{"compound": "PtSn4 (110) surface", "space_group": "Ccce", "system": "5.6 Å film", "measured": "PtSn4 (orthorhombic PtSn4, Ccce): work function = 4.7 eV (film, (010) face, photoemission secondary electron cut-off)", "method": "PBE", "work function [eV]": 4.29}
{"compound": "Zr2NbC2N (10-10) surface", "space_group": "P-3m1", "system": "5.6 Å film", "method": "r2SCAN+SOC", "work function [eV]": 3.79}
{"compound": "tetragonal rutile VO2 (100) surface", "system": "4.5 Å film", "measured": "VO2 (P21/c): work function = 4.81 eV", "method": "PBEsol", "work function [eV]": 5.40}
{"compound": "SiC (11-20) surface", "space_group": "P3m1", "system": "9.3 Å film", "measured": "SiC (4H, P63mc): work function = 4.5 eV", "method": "HSE06", "remark": "doubtful: the step to a band edge, which was taken from another method's bands, may not hold here", "work function [eV]": 4.83}
{"compound": "ZrAs2 (001) surface", "space_group": "Pnma", "system": "13.5 Å film", "method": "PBEsol", "work function [eV]": 4.28}
{"compound": "Ni3Pd", "system": "(111)-oriented slab, about 8 Å thick, with Au for the outermost Ni", "method": "r2SCAN", "work function [eV]": 5.29}
{"compound": "CoPd (11-20) surface", "space_group": "P-6m2", "system": "6.6 Å film", "method": "PBE", "work function [eV]": 4.31}
{"compound": "WC-type NbN (11-20) surface", "system": "4.4 Å film", "measured": "NbN (phase not stated): work function = 3.92 eV", "method": "PBEsol", "work function [eV]": 3.86}
{"compound": "NbAs", "space_group": "I41md", "system": "(100) surface, 5.2 Å film", "method": "PBE", "work function [eV]": 4.43}
{"compound": "NiCoAl (110) surface", "space_group": "F-43m", "system": "3.9 Å film", "method": "PBE", "work function [eV]": 4.44}
{"compound": "Sb4S3Te3", "system": "Sn-on-Sb substitution (Sn_Sb) (site 2 of 2) in a sheet, 1 in 8", "method": "SCAN", "remark": "doubtful", "work function [eV]": 5.23}
{"compound": "FeNiB2 (100) surface", "space_group": "Pmn21", "system": "7.7 Å film", "method": "r2SCAN", "remark": "doubtful", "work function [eV]": 5.13}
{"compound": "fcc La", "space_group": "Fm-3m", "system": "(110) surface, 10.9 Å film", "measured": "La (P63/mmc): work function = 3.5 eV (photoelectric measurement)", "method": "RPBE", "work function [eV]": 2.66}
{"compound": "Pd", "space_group": "Fm-3m", "system": "(001) surface, 9.8 Å film", "measured": "Pd (Fm-3m): work function = 5.12 eV (given as chemical potential of solid metal)", "method": "r2SCAN", "work function [eV]": 5.09}
{"compound": "SrB6 (110) surface", "space_group": "Pm-3m", "system": "8.8 Å film", "measured": "SrB6 (Pm-3m): work function = 2.845 eV (polycrystal, thermionic effective work function)", "method": "PBEsol", "work function [eV]": 4.92}
{"compound": "FeAl", "system": "(110)-oriented slab, about 8 Å thick", "method": "PBEsol", "work function [eV]": 4.66}